crystal, space group, method, V/N [A^3/atom], expt.
ordered Zr0.75Ti0.25Re2, "P3m1, #156", PET-OMat-S (machine-learned potential), 17.3, -
Ru2TiTa, "P4/mmm, #123", PET-OMAD-S (machine-learned potential), 14.8, -
Ga5P4Sb, I-4m2, SevenNet-0 (machine-learned potential), 22.2, -
KSbSe2, "P2/c, #13", PBE, 34.6, KSbSe2 (P-1): volume = 30.48 Å³/atom (diffraction)